First-principles data

Task: estimate the DFT (PBEsol) result for Al4CuPt (space group #67).
Answer: a-axis lattice constant 5.124 Å, b 8.509 Å, unit-cell parameter c 8.495 Å, ρ 6.574 g/cm³, mean NN distance 2.580 Å and shortest nearest-neighbor distance 2.562 Å

Q: What does HSE06@PBE give for a sheet of 1T-HfSe2 (space group P-3m1) (1 layer)?
A: The calculated Eg is 1.3 eV.
As measured, bulk HfSe2 (P-3m1) has a band gap of 1.1 eV.

Task: estimate the DFT (PBEsol) result for NiCo2Si6 (space group #164).
Answer: E_f -0.6 eV/atom

Task: estimate the RPBE result for L12 Pt3Zn.
Answer: density of states N(E) averaged over approximately EF ± 0.2 eV 0.975 states/eV per atom and average Fermi velocity 3.826 10⁵ m/s

Task: estimate the HSE06@PBE result for TaAlO4(100) surface (space group #12) (11.6 Å slab).
Answer: ionization energy 8.9 eV

Q: What does DFT (LDA) give for Ga2InAs3(100) surface (space group #44) (8.1 Å slab)?
A: The electron affinity χ is 4.2 eV.

Task: estimate the PBE+D3(BJ) result for In3PAs2(11-20) surface (space group #156) (4.2 Å slab).
Answer: electron affinity χ 3.4 eV

Task: estimate the DFT (PBE) result for a neutral vacancy on the phosphorus sublattice (VP) (next to 3 Mo and 3 Ta) in MoWTaP3 (space group #156) (supercell of 24 atoms).
Answer: density of states N(E) averaged over approximately EF ± 0.4 eV 0.522 states/eV per atom

Q: What does revPBE+D3 give for AlSb(110) surface (space group #216) (13.1 Å slab) (remark: doubtful: it includes the strain energy of another functional's geometry)?
A: The specific surface energy is 0.7 J m-2.

Q: What does DFT (PBEsol) give for a gallium dopant on a silicon site (GaSi) in kalsilite AlKSiO4 (space group #159) (substituted fraction x = 1/6)?
A: The calculated widest band gap in the vicinity of the Fermi level is 4.330 eV and the calculated E_LUMO − E_HOMO is 0.000 eV.

Q: What does DFT (PBEsol) give for low cristobalite (SiO2)?
A: The CBM effective mass is 0.54 m_0.
In experiments on SiO2 (amorphous), the electron mass is 0.5 m_e (film, tunnelling effective mass, thermally grown thin oxide, Fowler-Nordheim tunnelling).

Q: What does SevenNet-0 (machine-learned potential) give for a neutral vacancy on the indium sublattice (VIn) (site 1 of 4) in AlIn2Sb3 (space group #156) (36-atom supercell, elemental reference states)?
A: The E_form is 1.2 eV.

Q: What does DFT (PBE) give for PbSrO3 (space group #63)?
A: The E_f is -1.7 eV/atom.
In experiments on PbSrO3 (Pnma), the formation enthalpy is -949.4 kJ/mol (powder, 298.15 K, isoperibol solution calorimetry in 6M HCl).

Task: estimate the vdW-DF-cx result for an isolated sheet of Ni2MnCl6 (space group #12) (1 layer thick) (remark: doubtful: it includes the strain energy of another functional's geometry).
Answer: E_f -0.9 eV/atom

Q: What does DFT (LDA) give for a phosphorus dopant on a selenium site (PSe) (next to 1 Pd and 2 Pt) in PdPtSe4 (space group #10) (substituted fraction x = 1/16)?
A: The density of states N(E) averaged over approximately EF ± 0.4 eV is 0.334 states/eV per atom.

Task: estimate the PBE+D3(BJ) result for Ga2Zn3GeO8 (space group #8).
Answer: calculated Eg 0.9 eV